Within revPBE0, CoCrO3 (space group R-3) is found to have a maximum site-projected spin moment of 2.584 μ_B.
CaMnS2O8 (space group C2/m) was studied in DFT-LDA, where its maximum site-projected spin moment equals 4.821 μ_B.
rhombohedral cesium hexafluoroosmate(V) (CsOsF₆) (space group #166) (strained +2.4% in shear between [11̄00] and [112̄0]) was studied in PBEsol+SOC, where its maximum site-projected spin moment equals 2.024 μ_B and its maximum absolute local orbital moment equals 0.146 μ_B.
Within DFT-LDA, monoclinic MnHgCl₂ (space group #12) ((010) in-plane biaxial strain of +1.6%) is found to have a maximum site-projected spin moment of 4.227 μ_B.
Within DFT (PBEsol), monoclinic BaSr₂NiO₄ (space group #15) is found to have a maximum site-projected spin moment of 1.233 μ_B.
Within DFT (PBEsol), tetragonal LiFeBr₄ (space group #82) (in the unit cell of LiFeCl₄) is found to have a maximum site-projected spin moment of 3.640 μ_B.
tetragonal Fr₂MnI₄Cl₂ (space group #139) was studied in HSE06 hybrid DFT, where its maximum site-projected spin moment equals 3.757 μ_B.
Cs2MoOF5 (space group I4mm) (-1.2% biaxial strain in the (001) plane) was studied in mBJ, where its maximum site-projected spin moment equals 0.940 μ_B.
alpha-O (space group C2/m) was studied in PBEsol+D3(BJ), where its maximum site-projected spin moment equals 0.809 μ_B.
Within PBEsol+SOC, orthorhombic copper metasilicate (CuSiO₃) (space group #51) (remark: not the ground state) is found to have a maximum site-projected spin moment of 0.634 μ_B and a maximum absolute local orbital moment of 0.065 μ_B.
triclinic CuGeF₆ (space group #2) ((001) in-plane biaxial strain of -0.5%) was studied in r2SCAN+rVV10, where its maximum site-projected spin moment equals 0.823 μ_B.
orthorhombic TaWV₂S₈ (space group #25) was studied in HSEsol, where its maximum site-projected spin moment equals 1.412 μ_B.
Within LDA+U, rhombohedral FeAuF₆ (space group #148) is found to have a maximum site-projected spin moment of 4.002 μ_B.
Within r2SCAN meta-GGA, tetragonal V₂SiO₅ (space group #141) ([001] axis strained uniaxially by -1.5%) is found to have a maximum site-projected spin moment of 1.674 μ_B, an E(ε) − E(0) of 1.488 meV atom⁻¹ and a uniaxial stress σ (positive in tension) of -2.821 GPa.
When GeCrTe3 (R-3) is measured, the ordered moment is 3 μB (layered van der Waals crystal, ferromagnetic, single crystal, for Cr, 10 K, magnetization). GeCrTe3 (space group R-3) was studied in N12-SX, where its maximum site-projected spin moment equals 2.962 μ_B.
Within DFT (PBEsol), trigonal LiOsF₆ (space group #149) (remark: doubtful: two programs disagree under PBEsol) is found to have a maximum site-projected spin moment of 1.586 μ_B.